DFT results

We ran DFT (r2SCAN) on RbPb [I4_1/acd, no. 142] and found that its mean net atomic charge of Rb from Bader analysis is 0.71 e and its mean net atomic charge of Pb from Bader analysis is -0.71 e.
When Cu13Al3 [Amm2, no. 38] is calculated with DFT (r2SCAN), the partial DOS of Cu 3d states at E_F per eV and Cu atom is 0.10 and the partial DOS of Al 3p states at E_F per eV and Al atom is 0.45.
When MgMnHfSe4 [Imma] is calculated with r²SCAN shifted to the HSE06 gap, the calculated blueshift of the absorption onset from the bandgap is 1.01 eV, the direct absorption edge (α = 10 μm⁻¹) is 2.36 eV, the absorption coefficient at 589 nm from direct transitions is 1.6 per μm and the ideal solar cell efficiency for a 0.5 μm thick absorber with direct absorption only is 12.1 %.
When Tl3PaPu3Se8 [R-3m, no. 166] is calculated with r²SCAN+rVV10, the electron occupation of the 6s subshell per thallium atom is 1.9, the DOS-weighted average of E − E_VBM over occupied Tl 6s states is -5.25 eV, the electron occupation of the 6p subshell per thallium atom is 0.9, the electron occupation of the 6d subshell per protactinium atom is 2.4, the electron occupation of the 5f subshell per protactinium atom is 1.8 and the DOS-weighted average of E − E_VBM over occupied Pa 5f states is -1.11 eV.
When C26H38N4O8P2 [P-1] is calculated with r²SCAN+rVV10, the mean net atomic charge of C from Bader analysis is 0.10 e, the mean net atomic charge of H from Bader analysis is 0.19 e, the mean net atomic charge of P from Bader analysis is 3.64 e, the mean net atomic charge of O from Bader analysis is -1.45 e and the mean net atomic charge of N from Bader analysis is -1.34 e.
We ran DFT (r2SCAN) on TiMn [Pm-3m, no. 221] and found that its σ_abs/V for a small spherical nanoparticle in water at λ = 400–700 nm is 11 μm²/μm³ and its σ_abs/V for a small spherical nanoparticle in water at λ = 700–1350 nm is 7.1 μm²/μm³.
We ran DFT (r2SCAN) on La3Ni3Ga [Cmcm, no. 63] and found that its σ_abs/V for a small spherical nanoparticle in water at λ = 400–700 nm is 15 μm²/μm³ and its σ_abs/V for a small spherical nanoparticle in water at λ = 700–1350 nm is 4.7 μm²/μm³.
We ran DFT (r2SCAN) on Ti3NiC [Cmcm, no. 63] and found that its ħω_p is 2.66 eV, its v_F,rms is 2.29 ×10⁵ m/s, its interconnect figure of merit ρλ is 17.5 ×10⁻¹⁶ Ω m², its lowest Drude plasma frequency is 1.72 eV, its ħω_p (max) is 3.62 eV and its ρλ product along the best axis is 10.2 ×10⁻¹⁶ Ω m².
When Ca2Ag2Au15 [R-3m, no. 166] is calculated with DFT (r2SCAN), the electron occupation of the 4d subshell per silver atom is 9.9, the Ag 4d-band center vs. E_F (occupied states) is -4.51 eV, the electron occupation of the 5d subshell per gold atom is 9.8 and the Au 5d-band center vs. E_F (occupied states) is -4.48 eV.
We ran DFT (r2SCAN) on Y3Ag3Ga8 [Immm] and found that its E_form is -0.51 eV per atom.
When Cu2NpRuO8 [Cmmm] is calculated with r²SCAN+U, the mean atoms-in-molecules (AIM) basin volume for Cu is 8.6 Å³, the mean atoms-in-molecules (AIM) basin volume for Np is 14.0 Å³, the mean atoms-in-molecules (AIM) basin volume for Ru is 9.6 Å³ and the mean atoms-in-molecules (AIM) basin volume for O is 11.7 Å³.
We ran hybrid DFT (HSE06) on RbScTe2 [P6_3/mmc, no. 194] and found that its calculated E_g^dir is 2.28 eV, its calculated fundamental gap including spin–orbit effects is 1.30 eV and its calculated lowest direct energy gap with spin–orbit effects is 1.96 eV.
In experiments on Pd2Sb (Cmc21), the density is 10.694 g/cm³ (naldrettite, calculated from X-ray cell). We ran DFT (r2SCAN) on naldrettite (Pd2Sb) and found that its rigidity modulus is 41.8 GPa, its elastic modulus is 114 GPa, its lateral contraction ratio ν is 0.36, its crystallographic density D_x is 10.5 g/cc, its bulk modulus is 132 GPa and its universal anisotropy index A^U is 0.71.
We ran DFT (r2SCAN) on Sm2Mn2Fe15 [R-3m, no. 166] and found that its ħω_p is 3.05 eV, its v_F,rms is 2.44 ×10⁵ m/s, its interconnect figure of merit ρλ is 19.7 ×10⁻¹⁶ Ω m², its lowest Drude plasma frequency is 2.98 eV, its ħω_p (max) is 3.20 eV and its ρλ product along the best axis is 16.8 ×10⁻¹⁶ Ω m².
Measurements on C2H8ClNS (P21/c) find a volume of 10.78 Å³/atom (173 K, diffraction). We ran r²SCAN+rVV10 on C2H8ClNS [P2_1/c, no. 14] and found that its cell volume per atom is 10.3 Å³ per atom.
When K2Pd(NO3)4 [P2_1/c, no. 14] is calculated with r²SCAN shifted to the HSE06 gap, the refractive index along the c axis at 589 nm is 1.60, the refractive index along the b axis at 589 nm is 1.66 and the n_a(589 nm) is 1.68.
We ran DFT (r2SCAN) on Ti5Mo2Rh [Pbam] and found that its molybdenum site moment is -0.08 μB and its rhodium site moment is -0.06 μB.
When Pd2GaSb [P2_1/c, no. 14] is calculated with DFT (r2SCAN), the shortest Pd–Ga bond length is 2.53 Å and the shortest Pd–Sb bond length is 2.67 Å.
We ran r²SCAN+rVV10 on C12H16Cl4N2Pd [C2/m, no. 12] and found that its K/μ is 3.19, its compressional wave velocity is 3.31 km/s, its shear sound velocity is 1.56 km/s, its average speed of sound is 1.75 km/s, its Debye temperature is 233 K and its minimum lattice contribution to the thermal conductivity is 0.71 W/(m·K).
When LaZn3P3 [Pnma, no. 62] is calculated with r²SCAN shifted to the HSE06 gap, the n_a(589 nm) is 4.40, the refractive index along the b axis at 589 nm is 4.22 and the refractive index along the c axis at 589 nm is 4.16.
When SrCaRu2O8 [P-3m1, no. 164] is calculated with DFT (r2SCAN), the K/μ is 4.84, the compressional wave velocity is 4.43 km/s, the shear sound velocity is 1.78 km/s, the average speed of sound is 2.02 km/s, the Debye temperature is 231 K and the minimum lattice contribution to the thermal conductivity is 0.66 W/(m·K).
We ran DFT (r2SCAN) on Mg4Zn2Al [R-3m, no. 166] and found that its Fermi-level density of states is 0.37 per eV per atom.
When MgCu3 [I4/mmm] is calculated with DFT (r2SCAN), the cell volume per atom is 12.9 Å³ per atom.
We ran DFT (r2SCAN) on CrPd6Bi [P4/mmm, no. 123] and found that its logarithmic volume derivative of the magnetic moment is 0.50 and its bulk modulus is 154 GPa.
When Ba2GaBiSb [Pmmn] is calculated with r²SCAN+rVV10, the Fermi-level density of states is 0.43 per eV per atom.
When MgGa3 [I4/mmm, no. 139] is calculated with DFT (r2SCAN), the compression modulus is 58 GPa.
When La2AgP2O [C2/m, no. 12] is calculated with DFT (r2SCAN), the K/μ is 2.32, the compressional wave velocity is 4.67 km/s, the shear sound velocity is 2.44 km/s, the average speed of sound is 2.73 km/s, the Debye temperature is 294 K and the minimum lattice contribution to the thermal conductivity is 0.69 W/(m·K).
When Y6MgSi2S14 [P3, no. 143] is calculated with DFT (r2SCAN), the first-order pressure coefficient of the electronic gap is -39.3 meV/GPa, the calculated band-gap deformation potential dE_g/d ln V is 2.82 eV, the calculated dE_g^dir/d ln V is 2.03 eV and the bulk modulus is 71.8 GPa.
When PuRh2Si2 [I4/mmm, no. 139] is calculated with DFT (r2SCAN), the Fermi-level density of states is 0.52 per eV per atom.
When Ba2Cu3 [R-3m, no. 166] is calculated with DFT (r2SCAN) (remark: metallic, and in good metals electrons carry most of the heat), the K/μ is 2.16, the compressional wave velocity is 3.04 km/s, the shear sound velocity is 1.62 km/s, the average speed of sound is 1.81 km/s, the Debye temperature is 176 K and the minimum lattice contribution to the thermal conductivity is 0.37 W/(m·K).
When V2FeCo2 [Cmc2_1, no. 36] is calculated with DFT (r2SCAN), the Fermi-level density of states is 0.61 per eV per atom.
We ran DFT (r2SCAN) on Ba3Bi2RuO9 [P-3c1, no. 165] and found that its crystallographic density D_x is 7.58 g/cc.